DFT-HSE06 run on monoclinic Ga2S3 [Cc], -1.5% uniaxial strain along [010] finished: calculated energy gap = 2.92 eV; vs experiment: unstrained Ga2S3 (monoclinic, Cc): band gap 3.05 eV (single crystal, 300 K, thermoreflectance)
HSEsol+SOC run on Al1 Ni2 Sc1 [No. 123] finished: calculated energy gap = 0.00 eV
MACE-MPA-0 (machine-learned potential) run on Ge1 Ir3 Mn3 Mo3 Si2 [No. 44] finished: Voigt–Reuss–Hill shear modulus = 96.56 GPa, VRH-averaged elastic modulus E = 256.0 GPa, highest Γ-point phonon frequency of the simulation cell = 305.2 cm-1, E_mix (ref. MoMnIrSi and MoMnIrGe, both F-43m) = 4.299 meV per atom, ν_H = 0.326, polycrystalline longitudinal elastic wave velocity v_l = 5.649 km s⁻¹
DFT-PBEsol run on discandium carbide [No. 166] finished: Debye temperature Θ_D from the average sound velocity = 472.8 K
DFT-HSE06 run on Bi1 K1 S1 Te1 [No. 160] finished: calculated energy gap = 2.10 eV
DFT-PBEsol run on CsCl-type RhMn, at the lattice parameters of RhGa finished: net magnetization = 2.03 μB per atom
WC run on Cu2 Ni1 O2 [No. 164] finished: net magnetization = 0.20 μB per atom
DFT-HSE06 run on WVSiGe3 [Amm2] finished: average DOS within approximately ±0.2 eV of the Fermi level = 0.280 states/eV per atom
PBEsol on HSE06 bands + spin-orbit coupling run on Al3 P2 Sb1 [No. 119], biaxially strained by +1% in the (001) plane finished: directionally averaged electron mobility at 300 K = 464.7 cm²/Vs, mean μ_e in the strained plane at 300 K = 624.1 cm²/Vs, out-of-plane component of the electron mobility μ_n under in-plane strain (300 K) = 145.8 cm²/Vs, hole mobility μ_h at 300 K (averaged over directions) = 503.4 cm²/Vs, average hole mobility in the strained plane at 300 K = 621.5 cm²/Vs, hole mobility μ_⊥ at 300 K (perpendicular to the strain plane) = 267.1 cm²/Vs
AM05 run on Ge1 Pt1 Sn1 [No. 216] finished: average DOS within approximately ±0.2 eV of the Fermi level = 0.382 states/eV per atom, average Fermi velocity = 8.228 10⁵ m/s, Voigt–Reuss–Hill shear modulus = 17.67 GPa, VRH-averaged elastic modulus E = 50.46 GPa, elastic tensor component C11 = 151.1 GPa, elastic tensor component C12 = 99.32 GPa
DFT-PBEsol run on Cd2 Rb2 S4 Sr1 [No. 12], biaxially strained by +1% in the (001) plane finished: strain energy per atom = 1.125 meV per atom, average in-plane stress (tensile positive) = 0.637 GPa
OFR2 run on Ag5 Mg1 Sr1 [No. 119] (remark: doubtful) finished: average DOS within approximately ±0.2 eV of the Fermi level = 0.406 states/eV per atom
DFT-r2SCAN run on Al2 Ga1 P3 [No. 36] finished: formation energy per atom = -0.67 eV per atom
DFT-HSE06 run on Ag1 As1 In2 Te2 [No. 119] finished: formation energy per atom = -0.39 eV per atom
DFT-HSE06 run on Ag3VS3Se [R3m] finished: calculated minimum direct energy gap = 1.908 eV, hole effective mass m_h* harmonically averaged over directions = 0.702 m_0
DFT-HSE06 run on Ba4 O5 Pb1 [No. 79], biaxially strained by +2% in the (001) plane finished: calculated minimum direct energy gap = 3.916 eV
DFT-PBEsol run on B2 Ge1 O6 Zn1 [No. 148] finished: Voigt–Reuss–Hill shear modulus = 84.39 GPa, VRH-averaged elastic modulus E = 218.4 GPa, elastic tensor component C11 = 393.6 GPa, elastic tensor component C12 = 140.0 GPa, elastic tensor component C13 = 92.14 GPa
DFT-HSE06 run on Al2TaC3 [P-3m1] finished: lowest ω_opt(Γ) (< 0 if imaginary) = 23.44 cm-1
DFT-PBEsol run on Hg1 K2 Se4 Si1 [No. 121], ε_[001] = -1.2%, uniaxial finished: volume = 26.4 A^3/atom
DFT-HSE06 run on Al1 As2 B1 [No. 115], ε_[001] = -1.6%, uniaxial finished: calculated minimum direct energy gap = 1.378 eV
WC run on ordered Ta0.8Nb0.2W [No. 123] finished: volume = 16.6 A^3/atom
DFT-PBEsol run on Co1 Hf2 N1 [No. 63] (remark: without LO-TO splitting) finished: highest Γ-point phonon frequency = 507 cm-1
RS-DDH run on ordered SrS0.5Se0.5 [No. 123] finished: calculated energy gap = 3.63 eV
DFT-PBEsol run on Sr2ZnPAs [Cmc21] finished: hole effective mass m_h* harmonically averaged over directions = 0.280 m_0, Voigt–Reuss–Hill shear modulus = 30.47 GPa, VRH-averaged elastic modulus E = 75.93 GPa, ν_H = 0.246, polycrystalline longitudinal elastic wave velocity v_l = 4.463 km s⁻¹
mBEEF run on Ta2PdSi2 [Immm] finished: volume = 14.7 A^3/atom
DFT-PBEsol run on Ag2 Cd1 O4 Zr1 [No. 82] finished: formation energy per atom = -1.37 eV per atom
r2SCAN+D3(BJ) run on silicon ditelluride [No. 72], +1.5% biaxial strain parallel to (001), zero out-of-plane strain finished: mean nearest-neighbour (NN) spacing = 2.523 Å, minimum distance from Si to its nearest neighbors = 2.523 Å, distance from Si to its farthest first-shell neighbor = 2.523 Å
r2SCAN+rVV10 run on N4 Nb1 V1 Zr2 [No. 25] finished: formation energy per atom = -1.56 eV per atom
BEEF-vdW run on chalcopyrite AgTlSe2 [I-42d], -2.25% biaxial strain in the (100) plane finished: calculated energy gap = 0.00 eV; vs experiment: unstrained AgTlSe2 (phase not stated): band gap 0.7 eV
DFT-PBEsol run on α-quartz silica, +6.75% [1-100]/[0001] shear strain finished: strain energy per atom = 10.43 meV per atom, shear stress σ_s = 3.953 GPa
DFT-PBEsol run on As1 B2 In2 Sb3 [No. 115] finished: calculated energy gap = 0.00 eV
PET-MAD-S 1.6 (machine-learned potential) run on Sc2ZrZnC [P4/mmm] finished: highest Γ-point phonon frequency of the simulation cell = 563.3 cm-1